DFT results

PBEsol+U run on orthorhombic perovskite BaO₃Ti, vanadium substitutional on titanium, substituted fraction x = 1/6 finished: total magnetic moment per cell = 1 Bohr magnetons, highest spin moment of any atom = 0.941 Bohr magnetons
PBEsol run on CRuZr₂ (P6₃/mmc), neutral carbon vacancy, 32-atom supercell finished: N(E) within ~0.4 eV of EF = 0.664 states/eV per atom
PET-MAD-S 1.6 (machine-learned potential) run on ordered NbMo₁.₅W₀.₅ (P3m1) finished: formation energy from the elements = -0.04 eV per atom
MACE-MPA-0 (machine-learned potential) run on M'-O₄TaY, (010) facet, d_slab = 10.8 Å finished: E_surf = 0.60 J/m²
rev-vdW-DF2 run on PtP2SnSe6 (C2) finished: formation energy from the elements = -0.14 eV per atom
BLYP run on PdSe₂ (Pa3̄), sulfur substitutional on selenium, substituted fraction x = 1/16 finished: N(E) within ~0.4 eV of EF = 0.566 states/eV per atom
PBEsol run on GeN₂OSi (P2₁), (100) facet, d_slab = 14.4 Å finished: ionization potential = 6.82 eV
r2SCAN run on Ta2AsP (Imm2), (010) surface, 6.8 Å film (remark: doubtful: it includes the strain energy of another functional's geometry) finished: E_surf = 2.59 J/m²
PBEsol run on Ge2PbC3, In substituting for Ge (4-fold site) in a sheet, under +1.2% of biaxial strain in its plane, 25% In finished: N(E) within ~0.4 eV of EF = 0.245 states/eV per atom
PBE run on C15 TaV₂, neutral nitrogen in an interstitial position, 24-atom supercell (remark: doubtful) finished: N(E) within ~0.4 eV of EF = 0.766 states/eV per atom
PBE run on SiGe (P1), Al substituting for Si (site 3 of 6), 1 in 12 finished: cell parameter a = 3.992 Å, b = 6.865 Å, lattice parameter c = 10.56 Å, average distance from the dopant site to its 4 nearest neighbors = 2.462 Å, per-atom volume change ΔV/V0 = 1.175 %
LDA run on spinel MgRh2O4 (Fd-3m) finished: volume = 10.8 Å^3/atom; vs measured: volume 11.08 Å³/atom (diffraction)
PBEsol run on MnRbSb (P4/nmm), magnesium substitutional on manganese, biaxially strained by -1.5% in the ordered crystal's own (001) plane, 1 out of 8 finished: cell parameter a = 4.497 Å, lattice parameter c = 8.767 Å, average distance from the dopant site to its 4 nearest neighbors = 2.823 Å, per-atom volume change ΔV/V0 = 0.520 %
LDA run on SSeSn, freestanding sheet finished: electron affinity χ = 5.59 eV
PBE run on NbW₄ (R3̄m), tantalum substitutional on niobium, 14.3% Ta doping finished: N(E) within ~0.4 eV of EF = 0.424 states/eV per atom
PET-OMat-S (machine-learned potential) run on CrS₄Ta (P6̄m2), neutral chromium vacancy, pure-element reservoirs, 24-atom supercell (remark: doubtful: it includes the strain energy of another functional's geometry) finished: defect formation energy = 4.37 eV
PBEsol run on osbornite (NTi), (001) facet, d_slab = 10.5 Å finished: E_surf = 1.50 J/m²
LDA run on hexagonal WSi2 (P6222) finished: volume = 13.2 Å^3/atom; vs measured: WSi2 (I4/mmm): volume 13.48 Å³/atom (diffraction)
PBE+D3(BJ) run on ordered Cd₀.₅Zn₀.₅PS₃ (C2) finished: calculated largest energy gap near the Fermi level = 2.010 eV, calculated ε(lowest unoccupied) − ε(highest occupied) = 2.010 eV
PBEsol run on ordered In₀.₅GaAl₀.₅O₃ (R3), neutral gallium vacancy (site 1 of 2), 40-atom supercell finished: mean outward relaxation of the nearest neighbours around the defect = 0.181 Å, maximum change in position of a host atom = 0.216 Å
PBEsol run on LiMg₆MnO₈ (P4/mmm), chlorine substitutional on oxygen (next to 6 Mg), substituted fraction x = 1/16 finished: cell parameter a = 4.275 Å, lattice parameter c = 8.566 Å, average distance from the dopant site to its 6 nearest neighbors = 2.325 Å, per-atom volume change ΔV/V0 = 5.901 %
PBEsol run on beta-Co, (001) facet, d_slab = 10.4 Å finished: average nearest-neighbor distance = 2.414 Å, film thickness measured between the outermost atomic centers = 8.560 Å, closest atom–atom distance = 2.402 Å
PBE0@PBE run on ordered Mg₀.₂₅Zn₀.₇₅O (Cm), (010) facet, d_slab = 6.5 Å finished: electron affinity χ = 3.46 eV
PBE run on ordered Ge₁.₅Si₁.₅N₄ (P6̄), neutral germanium vacancy, pure-element reservoirs, 28-atom supercell (remark: doubtful: it includes the strain energy of another functional's geometry) finished: defect formation energy = 8.80 eV
rev-vdW-DF2 run on CdH₂O₂ (P3̄m1), freestanding sheet, number of layers: 3 finished: electron affinity χ = 2.70 eV
PET-OMAD-S (machine-learned potential) run on Be₃HgS₂Se₂ (R3m), (112̄0) facet, d_slab = 7.3 Å finished: E_surf = 0.24 J/m²
PBEsol run on rock-salt OZn, hydrogen substitutional on oxygen, 25% H doping (remark: doubtful) finished: total magnetic moment per cell = 0.150 Bohr magnetons, highest spin moment of any atom = 0.019 Bohr magnetons
r2SCAN run on ordered In₀.₅Ga₀.₂₅Al₀.₂₅As (Cm), (010) facet, d_slab = 4.2 Å finished: electron affinity χ = 3.57 eV
PBE run on Hf2ZrS3 (R32) finished: density ρ = 8.654 g/cm^3, average nearest-neighbor distance = 2.614 Å, cell parameter a = 5.911 Å, lattice parameter c = 10.36 Å, mean separation ⟨d⟩ between hafnium and its 6 closest neighbors = 2.616 Å, mean separation ⟨d⟩ between zirconium and its 6 closest neighbors = 2.626 Å
r2SCAN run on CNNbTi (P6̄m2), manganese substitutional on titanium (next to 5 N), 16.7% Mn doping (remark: doubtful) finished: total magnetic moment per cell = 3.84 Bohr magnetons
r²SCAN+D4 run on ordered In₀.₅Ga₀.₅S (R3m) finished: directional harmonic mean hole mass ⟨1/mh*⟩⁻¹ = 0.354 mₑ
PBE run on STi (P6₃/mmc), (101̄0) facet, d_slab = 5.6 Å finished: average nearest-neighbor distance = 2.423 Å, film thickness measured between the outermost atomic centers = 4.726 Å, closest atom–atom distance = 2.406 Å